{"formula": "RbAlSiS4", "sg": "I-4", "xc": "r²SCAN", "density [g/cm^3]": 2.33, "energy relative to competing phases [meV atom⁻¹]": -31, "atomization energy per atom [eV atom⁻¹]": 4.22}
{"formula": "RbMnBiTe", "sg": "I4/mmm", "xc": "r²SCAN", "magnetic moment per atom [Bohr magnetons per atom]": 0.00}
{"formula": "chalcopyrite ZnSiAs2", "measured": "smallest direct gap = 2.13 eV (300 K, A transition, electroreflectance), density = 4.69 g/cm³ (chalcopyrite, pycnometric)", "xc": "HSE06", "calculated direct gap Eg^dir [eV]": 1.78, "density [g/cm^3]": 4.66}
{"formula": "orthorhombic Fe2OCl4", "sg": "Cmc2_1", "xc": "PBE+U", "density [g/cm^3]": 2.19}
{"formula": "monoclinic zinc indium chloride (ZnIn2Cl4)", "sg": "P2_1", "xc": "PBE", "E_f [eV atom⁻¹]": -1.03}
{"formula": "tetragonal thallium scandium fluoride (TlSc2F7)", "sg": "I4/mmm", "xc": "r²SCAN", "density [g/cm^3]": 5.22, "energy relative to competing phases [meV atom⁻¹]": 108, "atomization energy per atom [eV atom⁻¹]": 5.32}
{"formula": "hexagonal intermetallic NbCoBe4", "sg": "P6/mmm", "xc": "r²SCAN", "density [g/cm^3]": 5.21, "atomization energy per atom [eV atom⁻¹]": 4.56, "density of states at the Fermi level [per eV per atom]": 0.49}
{"formula": "orthorhombic zirconium beryllium silicide (Zr3BeSi3)", "sg": "Imm2", "xc": "r²SCAN", "magnetic moment per atom [Bohr magnetons per atom]": 0.00}
{"formula": "cubic intermetallic Gd4Pt3Tl4", "sg": "P-43m", "xc": "r²SCAN", "E_f [eV atom⁻¹]": -0.66}
{"formula": "2H-NbS2", "measured": "band gap = 0 eV (2H, a metal, no gap)", "xc": "r2SCAN+rVV10", "calculated VBM–CBM gap [eV]": 0.15}
{"formula": "Ba(OH)Br", "sg": "Pnma", "xc": "r²SCAN", "cell volume per atom [Å3/atom]": 21.9}
{"formula": "orthorhombic rubidium copper tantalum selenide (Rb2CuTaSe4)", "sg": "Fddd", "xc": "PBE", "density [g/cm^3]": 4.63, "atomization energy per atom [eV atom⁻¹]": 3.94}
{"formula": "Co2MnS4", "sg": "Imma", "xc": "PBE", "density [g/cm^3]": 4.71, "energy relative to competing phases [meV atom⁻¹]": 23, "atomization energy per atom [eV atom⁻¹]": 4.24, "density of states at the Fermi level [per eV per atom]": 0.60}
{"formula": "Pd3Ag2HgTe2", "sg": "Pmma", "xc": "PBEsol, fully quasi-harmonic", "PBEsol orientation-averaged coefficient of linear thermal expansion α at 300 K in the full quasiharmonic approximation [ppm/°C]": 17.0}
{"formula": "rutile VO2", "sg": "P4_2/mnm", "xc": "HSE06", "magnetic moment per atom [Bohr magnetons per atom]": 0.33}
{"formula": "Cs2PtAs2", "sg": "Pnma", "xc": "HSE06", "calculated VBM–CBM gap [eV]": 1.88}
{"formula": "tetragonal strontium magnesium rhenium oxide (Sr2MgReO6)", "sg": "I4/m", "measured": "Sr2MgReO6 (I4/mmm): volume = 12.30 Å³/atom (diffraction)", "xc": "PBE", "cell volume per atom [Å3/atom]": 12.6}
{"formula": "tetragonal LiBF4", "sg": "I4_1/amd", "xc": "r²SCAN", "r2SCAN high-frequency relative permittivity": 1.89}
{"formula": "palmierite-type Nb2Ba3O8", "sg": "R-3m", "case": "compare: mixture", "xc": "PBE", "bandgap (GGA-PBE) [eV]": 4.59}
{"formula": "orthorhombic rubidium thallium chloride (Rb2Tl7Cl9)", "sg": "Amm2", "xc": "r2SCAN+rVV10", "E_f [eV atom⁻¹]": -1.36}
{"formula": "tetragonal copper indium selenide (CuIn5Se8)", "sg": "P-42m", "xc": "r2SCAN+rVV10", "shear elastic modulus [GPa]": 18, "Young's modulus [GPa]": 47}
{"formula": "monoclinic magnesium tantalum hydride (MgTa3H5)", "sg": "Cm", "xc": "r²SCAN", "cell volume per atom [Å3/atom]": 9.4}
{"formula": "cryolite-type YNa3F6", "xc": "HSE06", "calculated direct gap Eg^dir [eV]": 8.89}
{"formula": "tetragonal intermetallic CeFe4Al8", "sg": "I4/mmm", "xc": "PBE", "cell volume per atom [Å3/atom]": 14.8}